Simulation summary

At the rev-vdW-DF2 level, CaFe$_{4}$Sb$_{12}$ (Im$\bar{3}$, No. 204) shows a total magnetic moment per atom of 0.11 μB/atom.

According to revPBE, mercury thiochromite (Fd$\bar{3}$m, No. 227) has a total magnetic moment per atom of 0.86 μB/atom. In experiments on it, the saturation moment per atom is 0.764 μB (spinel).

According to PBE+U, columbite cobalt(II) niobate has a total magnetic moment per atom of 0.33 μB/atom.

At the BEEF-vdW level, lutetium manganite (P6$_{3}$cm, No. 185) shows a total magnetic moment per atom of 0.27 μB/atom.

At the GGA-PBEsol level, Fe2P (P-62m) (remark: in its own antiferromagnetic order) shows a total magnetic moment per atom of 0.00 μB/atom. When it is measured, the saturation moment per atom is 0.9567 μB (hexagonal Fe2P type, magnetisation).

According to optB88-vdW, zircon-type ytterbium orthophosphate has a total magnetic moment per atom of 0.17 μB/atom.

According to r²SCAN, green phase BaSm$_{2}$CuO$_{5}$ (remark: in its own antiferromagnetic order; 4f moments left out) has a total magnetic moment per atom of 0.00 μB/atom.

At the rev-vdW-DF2 level, perovskite sodium trifluoromanganate (remark: in its own antiferromagnetic order) shows a total magnetic moment per atom of 0.00 μB/atom.

According to r²SCAN, Eu3Fe5O12 (Ia-3d) has a total magnetic moment per atom of 0.65 μB/atom. In experiments on it, the saturation moment per atom is 0.139 μB (garnet).

At the HSE06+D3 level, Magnéli phase V$_{5}$O$_{9}$ shows a total magnetic moment per atom of 0.50 μB/atom.

According to vdW-DF3-opt2, Cr2N (P-31m) has a total magnetic moment per atom of 0.00 μB/atom.

According to revTPSS, cesium tetrachlorocuprate(II) (Pnma, No. 62) (remark: in its own antiferromagnetic order) has a total magnetic moment per atom of 0.00 μB/atom. In the lab, Cs2CuCl4 (tetragonal layered, I4/mmm) shows a saturation moment per atom of 0.1557 μB (in the basal plane, 2 K, SQUID magnetization).